compound  symmetry  case  theory  remark  result  measured
HfAg$_{3}$NaS$_{4}$  P$\bar{4}$3m, cubic  -  HSE06 hybrid DFT  -  calculated widest band gap in the vicinity of the Fermi level 2.393 eV; calculated energy gap between occupied and unoccupied states 2.393 eV  -
InGa5Al2N8  Cm  -  r2SCAN+D3(BJ)-ATM  -  calculated widest band gap in the vicinity of the Fermi level 2.262 eV; calculated energy gap between occupied and unoccupied states 2.262 eV  -
pyrochlore Nb$_{2}$Ca$_{2}$O$_{7}$  -  Lu substituting for Nb (LuNb), 1 in 8  DSH  -  calculated widest band gap in the vicinity of the Fermi level 2.657 eV; total spin magnetic moment of the cell 2 Bohr magnetons; largest atomic spin magnetic moment 0.489 Bohr magnetons  undoped Nb2Ca2O7 (phase not stated): band gap 4.3 eV (powder)
pyrite-type ZnO$_{2}$  -  Ti substituting for Zn (TiZn), 1 in 8  HSE06 hybrid DFT  -  calculated widest band gap in the vicinity of the Fermi level 2.792 eV; calculated energy gap between occupied and unoccupied states 2.792 eV  ZnO2 (Pa-3): band gap 4.6 eV (nanostructure, optical absorption)
CdPb$_{3}$S$_{2}$Te$_{2}$  Pm, monoclinic  -  r2SCAN+rVV10  -  calculated widest band gap in the vicinity of the Fermi level 0.314 eV; calculated energy gap between occupied and unoccupied states 0.314 eV  -
cubic TaKO$_{3}$  -  S substituting for O (SO), 8.33% S  HSE06 hybrid DFT  -  calculated widest band gap in the vicinity of the Fermi level 3.157 eV; calculated energy gap between occupied and unoccupied states 3.157 eV  TaKO3 (Pm-3m): band gap 3.6 eV (n-type)
BiInPt$_{2}$Ti$_{2}$  Fdd2, orthorhombic  -  r2SCAN0  -  calculated widest band gap in the vicinity of the Fermi level 1.991 eV; calculated energy gap between occupied and unoccupied states 1.991 eV  -
Cd$_{3}$Mg$_{3}$S$_{4}$Te$_{2}$  P3m1, trigonal  neutral vacancy on the Cd sublattice (VCd) (next to 1 S and 3 Te), 48-atom cell  DFT (PBEsol)  doubtful  calculated widest band gap in the vicinity of the Fermi level 0.312 eV  -
Zn$_{6}$SeTe$_{5}$  Pm, monoclinic  -  TPSS  -  calculated widest band gap in the vicinity of the Fermi level 1.118 eV; calculated energy gap between occupied and unoccupied states 1.118 eV  -
MnCl$_{2}$Br$_{2}$  P$\bar{1}$, triclinic  Bi substituting for Mn (BiMn), 1 in 6  evGW0@r2SCAN  doubtful  calculated widest band gap in the vicinity of the Fermi level 1.407 eV; calculated energy gap between occupied and unoccupied states 1.407 eV  -
Mg2Ge2PAs3  C2  -  r2SCAN0  -  calculated widest band gap in the vicinity of the Fermi level 2.697 eV; calculated energy gap between occupied and unoccupied states 2.697 eV  -
GaIn$_{7}$Se$_{4}$S$_{4}$  P3m1, trigonal  I substituting for S (IS) (site 2 of 4), 1 in 12  DFT-LDA  -  calculated widest band gap in the vicinity of the Fermi level 0.401 eV; calculated energy gap between occupied and unoccupied states 0.000 eV  -
Cu$_{3}$YSe$_{3}$  R$\bar{3}$, rhombohedral  Ni substituting for Cu (NiCu), 1 in 12  DFT (PBEsol)  -  calculated widest band gap in the vicinity of the Fermi level 0.716 eV; calculated energy gap between occupied and unoccupied states 0.000 eV  undoped Cu3YSe3 (trigonal, P-3): band gap 0.88 eV (thermal gap from conductivity)
ilmenite-type VCuO$_{3}$  R$\bar{3}$, rhombohedral  Cd substituting for vanadium (Cd$_\text{V}$), 1 in 8  r2SCAN meta-GGA  -  calculated widest band gap in the vicinity of the Fermi level 0.226 eV; calculated energy gap between occupied and unoccupied states 0.042 eV  -
Al$_{4}$In$_{3}$ScN$_{8}$  P3m1, trigonal  -  DFT (PBEsol)  -  calculated widest band gap in the vicinity of the Fermi level 0.790 eV; calculated energy gap between occupied and unoccupied states 0.790 eV  -
Al$_{3}$In$_{4}$P$_{4}$As$_{3}$  P1, triclinic  neutral P antisite on the Al site (PAl) (next to 4 P), 28-atom cell  rMS-RPBEl  -  calculated widest band gap in the vicinity of the Fermi level 0.223 eV; calculated energy gap between occupied and unoccupied states 0.223 eV  -